Computed values

formula & symmetry & case & theory & result & measured \\
\hline
D03 Fe$_3$Ga & - & - & PBEsol & electronic DOS in a window of about ±0.2 eV centered on the Fermi energy 0.820 states/eV per atom; mean magnitude of the group velocity on the Fermi surface 2.551 10⁵ m/s; spin polarization near E$_F$ -38.95 %; largest local magnetic moment (spin contribution) 2.412 μB & ordered moment = 2.5 μB (for Fe) \\
WPt$_5$ & P$\bar{6}$2m & +3% uniaxial strain along [1-100], other dimensions held & r2SCAN & electronic DOS in a window of about ±0.2 eV centered on the Fermi energy 1.050 states/eV per atom; ΔE vs. the undeformed cell 16.29 meV atom⁻¹; stress along the uniaxial loading direction (positive for tension) 10.72 GPa & - \\
Nb2W3Ta4 & P-3m1 & on the lattice of Nb2W3Mo4 & AM05 & electronic DOS in a window of about ±0.2 eV centered on the Fermi energy 0.882 states/eV per atom & - \\
LaAuAs & P6$_3$/mmc & on the lattice of LaPdAs & LDA & electronic DOS in a window of about ±0.2 eV centered on the Fermi energy 0.903 states/eV per atom & - \\
La$_2$GaAl$_2$Ge & P$\bar{6}$m2 & -0.5% biaxial strain in the (0001) plane & HISS+SOC & electronic DOS in a window of about ±0.2 eV centered on the Fermi energy 0.354 states/eV per atom; ΔE vs. the undeformed cell 0.727 meV atom⁻¹; mean biaxial stress (tension positive) -1.016 GPa & - \\
Sr$_2$NbSnO$_6$ & I4/m & - & HSE06 & electronic DOS in a window of about ±0.2 eV centered on the Fermi energy 0.148 states/eV per atom & - \\
CaMnRhP$_2$ & I$\bar{4}$m2 & +0.5% uniaxial strain along [100] & HSE06 & electronic DOS in a window of about ±0.2 eV centered on the Fermi energy 0.259 states/eV per atom; ΔE vs. the undeformed cell 0.326 meV atom⁻¹; stress along the uniaxial loading direction (positive for tension) 1.329 GPa & - \\
LaCoZn & P$\bar{6}$m2 & - & PBEsol & electronic DOS in a window of about ±0.2 eV centered on the Fermi energy 0.790 states/eV per atom; mean magnitude of the group velocity on the Fermi surface 2.885 10⁵ m/s & - \\